DFT results

Calculations on ordered K₀.₂₅Rb₀.₇₅SrAs (I4mm) with DFT-HSE06 yield a density ρ of 3.313 g/cm³, an average nearest-neighbor distance ⟨dNN⟩ of 3.207 Å, a cell parameter a of 7.718 Å, a cell parameter along the c axis of 15.91 Å and an average distance from As to its 5 nearest neighbors of 3.174 Å.

With DFT-r2SCAN, we obtain for scheelite-type sodium bismuth tungstate (I4̄) a density ρ of 7.609 g/cm³, an average nearest-neighbor distance ⟨dNN⟩ of 1.902 Å, a cell parameter a of 5.277 Å, a cell parameter along the c axis of 11.40 Å and a mean distance d_avg of the 8 nearest atoms from the Na site of 2.499 Å.

Calculations on ZrTa2CN2 (I4mm) with DFT-r2SCAN yield a density ρ of 12.04 g/cm³, an average nearest-neighbor distance ⟨dNN⟩ of 2.189 Å, a cell parameter a of 3.155 Å, a cell parameter along the c axis of 13.66 Å and a mean distance d_avg of the 6 nearest atoms from the Ta site of 2.252 Å.

Calculations on Ti₅Ru₃ (P4/mmm) with DFT-r2SCAN yield a density ρ of 7.535 g/cm³, an average nearest-neighbor distance ⟨dNN⟩ of 2.643 Å, a cell parameter a of 3.071 Å, a cell parameter along the c axis of 12.67 Å and a mean distance d_avg of the 8 nearest atoms from the Ru site of 2.648 Å.

With DFT-r2SCAN, we obtain for RbNaMg2Bi2 (P4mm) a density ρ of 4.722 g/cm³, an average nearest-neighbor distance ⟨dNN⟩ of 3.176 Å, a cell parameter a of 4.813 Å, a cell parameter along the c axis of 8.730 Å and a mean distance d_avg of the 4 nearest atoms from the Bi site of 2.981 Å.

With DFT-r2SCAN, we obtain for MnCo₃ (Pm3̄m) a density ρ of 8.195 g/cm³, an average nearest-neighbor distance ⟨dNN⟩ of 2.551 Å, a cell parameter a of 3.608 Å and a mean distance d_avg of the 12 nearest atoms from the Co site of 2.551 Å.

Calculations on Nb₄Au (I4/m) with DFT-r2SCAN yield a density ρ of 10.54 g/cm³, an average nearest-neighbor distance ⟨dNN⟩ of 2.840 Å, a cell parameter a of 7.186 Å, a cell parameter along the c axis of 3.469 Å and an average distance from Nb to its 14 nearest neighbors of 3.045 Å.

Experiment gives TaC (NaCl type, Fm-3m) a density of 14.5 g/cm³ (X-ray density). With DFT-r2SCAN, we obtain for tantalum carbide (P6̄2m) a density ρ of 13.22 g/cm³, an average nearest-neighbor distance ⟨dNN⟩ of 2.162 Å, a cell parameter a of 5.291 Å, a cell parameter along the c axis of 2.999 Å and a mean distance d_avg of the 5 nearest atoms from the C site of 2.187 Å.

Calculations on PbGe₆Si (P3m1) with DFT-r2SCAN yield a density ρ of 5.692 g/cm³, an average nearest-neighbor distance ⟨dNN⟩ of 2.484 Å, a cell parameter a of 4.083 Å, a cell parameter along the c axis of 13.56 Å and a mean distance d_avg of the 4 nearest atoms from the Pb site of 2.638 Å.

In the lab, KHF2 (I4/mcm) shows a density of 2.37 g/cm³ (α, relative density) and a = 5.668, c = 6.801 Å (X-ray diffraction). Calculations on α-potassium bifluoride (I4/mcm) with DFT-r2SCAN yield a density ρ of 2.446 g/cm³, an average nearest-neighbor distance ⟨dNN⟩ of 1.538 Å, a cell parameter a of 5.615 Å, a cell parameter along the c axis of 6.727 Å and an average distance from the F site to its first coordination shell of 1.138 Å.

Calculations on InSb₂Te (P1̄) with DFT-PBEsol yield a density ρ of 6.896 g/cm³, an average nearest-neighbor distance ⟨dNN⟩ of 2.940 Å, a cell parameter a of 4.323 Å, a cell parameter along the c axis of 8.855 Å and a mean distance d_avg of the 3 nearest atoms from the Te site of 2.969 Å.

Calculations on TiSTe (P3̄m1) with r2SCAN+rVV10 yield a density ρ of 5.015 g/cm³, an average nearest-neighbor distance ⟨dNN⟩ of 2.598 Å, a cell parameter a of 3.562 Å, a cell parameter along the c axis of 12.51 Å and a mean distance d_avg of the 6 nearest atoms from the Ti site of 2.598 Å.

Calculations on MoW₂AlN₄ (P3m1) with DFT-r2SCAN yield a density ρ of 9.949 g/cm³, an average nearest-neighbor distance ⟨dNN⟩ of 1.922 Å, a cell parameter a of 2.966 Å, a cell parameter along the c axis of 11.98 Å and a mean distance d_avg of the 4 nearest atoms from the Mo site of 2.021 Å.

Calculations on MgHfGa₂ (P4/mmm) with DFT-r2SCAN yield a density ρ of 8.128 g/cm³, an average nearest-neighbor distance ⟨dNN⟩ of 2.887 Å, a cell parameter a of 4.201 Å, a cell parameter along the c axis of 3.962 Å and a mean distance d_avg of the 12 nearest atoms from the Hf site of 2.915 Å.

Experiment gives Sn (white (β), I41/amd) a density of 7.28 g/cm³ (298 K). With DFT-r2SCAN, we obtain for hexagonal diamond Sn (P63/mmc) a density ρ of 5.578 g/cm³, an average nearest-neighbor distance ⟨dNN⟩ of 2.839 Å, a cell parameter a of 4.628 Å, a cell parameter along the c axis of 7.623 Å and a mean distance d_avg of the 4 nearest atoms from the Sn site of 2.842 Å.

In the lab, unstrained GaN (zincblende, F-43m) shows a density of 6.095 g/cm³. With DFT-r2SCAN, we obtain for zinc-blende gallium nitride (under biaxial strain of -1.2% in the (110) plane) a density ρ of 6.218 g/cm³, an average nearest-neighbor distance ⟨dNN⟩ of 1.932 Å, a shortest N nearest-neighbour distance of 1.932 Å, a longest N bond length in the first coordination shell of 1.941 Å and a strain perpendicular to the (110) plane of 0.699 %.

Calculations on antiperovskite Ca₃SnO (Pm3̄m) (under biaxial strain of +0.75% in the (110) plane) with DFT-HSE06 yield a density ρ of 3.717 g/cm³, an average nearest-neighbor distance ⟨dNN⟩ of 2.619 Å, a shortest Sn nearest-neighbour distance of 3.405 Å, a longest Sn bond length in the first coordination shell of 3.439 Å and a strain perpendicular to the (110) plane of -0.264 %.

Calculations on BaCaPd (P2₁/m) with DFT-r2SCAN yield a density ρ of 4.172 g/cm³, an average nearest-neighbor distance ⟨dNN⟩ of 3.038 Å, a cell parameter a of 5.943 Å, a lattice constant b of 4.548 Å, a cell parameter along the c axis of 8.468 Å and an angle β between the conventional lattice vectors a and c of 99.22 deg.

Calculations on VAu4 (C2/m) with DFT-PBEsol yield a density ρ of 17.02 g/cm³, an average nearest-neighbor distance ⟨dNN⟩ of 2.798 Å, a cell parameter a of 9.069 Å, a lattice constant b of 3.975 Å, a cell parameter along the c axis of 6.408 Å and an angle β between the conventional lattice vectors a and c of 134.9 deg.

Calculations on K₂Na₂SiO₄ (C2/m) with DFT-HSE06 yield a density ρ of 2.934 g/cm³, an average nearest-neighbor distance ⟨dNN⟩ of 2.052 Å, a cell parameter a of 12.12 Å, a lattice constant b of 3.140 Å, a cell parameter along the c axis of 8.290 Å and an angle β between the conventional lattice vectors a and c of 129.1 deg.

With DFT-HSE06, we obtain for ScGa₂AlO₆ (R3̄) a density ρ of 4.998 g/cm³, an average nearest-neighbor distance ⟨dNN⟩ of 1.919 Å, a cell parameter a of 5.102 Å, a cell parameter along the c axis of 13.59 Å and a mean distance d_avg of the 6 nearest atoms from the Sc site of 2.101 Å.

With DFT-r2SCAN, we obtain for TlCu₃SeS (C2/m) a density ρ of 7.397 g/cm³, an average nearest-neighbor distance ⟨dNN⟩ of 2.460 Å, a cell parameter a of 14.41 Å, a lattice constant b of 3.869 Å, a cell parameter along the c axis of 8.714 Å and an angle β between the conventional lattice vectors a and c of 110.7 deg.

Calculations on HfSnTe₄ (P3m1) with r2SCAN+D3(BJ) yield a density ρ of 6.928 g/cm³, an average nearest-neighbor distance ⟨dNN⟩ of 2.911 Å, a cell parameter a of 4.042 Å, a cell parameter along the c axis of 13.68 Å and a mean distance d_avg of the 6 nearest atoms from the Hf site of 2.897 Å.

Calculations on Ga₃Al₂AsN₂P₂ (Cm) with DFT-PBEsol yield a density ρ of 4.347 g/cm³, an average nearest-neighbor distance ⟨dNN⟩ of 2.082 Å, a cell parameter a of 18.77 Å, a lattice constant b of 3.586 Å, a cell parameter along the c axis of 5.038 Å and an angle β between the conventional lattice vectors a and c of 105.4 deg.

Calculations on MgIrSb (F4̄3m) with DFT-r2SCAN yield a density ρ of 9.350 g/cm³, an average nearest-neighbor distance ⟨dNN⟩ of 2.692 Å, a cell parameter a of 6.217 Å and a mean distance d_avg of the 8 nearest atoms from the Ir site of 2.692 Å.

With DFT-r2SCAN, we obtain for Zr2NbRh (P4/mmm) a density ρ of 8.308 g/cm³, an average nearest-neighbor distance ⟨dNN⟩ of 2.882 Å, a cell parameter a of 3.315 Å, a cell parameter along the c axis of 6.882 Å and a mean distance d_avg of the 14 nearest atoms from the Rh site of 3.070 Å.

With DFT-r2SCAN, we obtain for BAl₅N₄P₂ (P3m1) a density ρ of 3.015 g/cm³, an average nearest-neighbor distance ⟨dNN⟩ of 1.890 Å, a cell parameter a of 3.225 Å, a cell parameter along the c axis of 16.12 Å and a mean distance d_avg of the 4 nearest atoms from the B site of 1.906 Å.

With DFT-r2SCAN, we obtain for ordered YRh₂Al₀.₅Ga₁.₅ (Amm2) a density ρ of 7.763 g/cm³, an average nearest-neighbor distance ⟨dNN⟩ of 2.575 Å, a cell parameter a of 5.968 Å, a lattice constant b of 5.974 Å, a cell parameter along the c axis of 9.906 Å and an average distance from Ga to its 5 nearest neighbors of 2.461 Å.

With DFT-PBEsol, we obtain for AgHfPd₂ (P4/mmm) a density ρ of 12.57 g/cm³, an average nearest-neighbor distance ⟨dNN⟩ of 2.792 Å, a cell parameter a of 3.393 Å, a cell parameter along the c axis of 5.727 Å and a mean distance d_avg of the 8 nearest atoms from the Ag site of 2.798 Å.

Calculations on ScZrAl₄ (F4̄3m) with DFT-r2SCAN yield a density ρ of 3.809 g/cm³, an average nearest-neighbor distance ⟨dNN⟩ of 2.812 Å, a cell parameter a of 7.523 Å and a mean distance d_avg of the 6 nearest atoms from the Al site of 2.660 Å.

With DFT-r2SCAN, we obtain for Ba2CaSr3F6 (C2/m) a density ρ of 3.657 g/cm³, an average nearest-neighbor distance ⟨dNN⟩ of 2.463 Å, a cell parameter a of 7.398 Å, a lattice constant b of 12.79 Å, a cell parameter along the c axis of 7.085 Å and an angle β between the conventional lattice vectors a and c of 110.5 deg.

With DFT-r2SCAN, we obtain for BaCa2Ag (P4/mmm) a density ρ of 3.569 g/cm³, an average nearest-neighbor distance ⟨dNN⟩ of 3.377 Å, a cell parameter a of 3.826 Å, a cell parameter along the c axis of 10.34 Å and a mean distance d_avg of the 8 nearest atoms from the Ag site of 3.228 Å.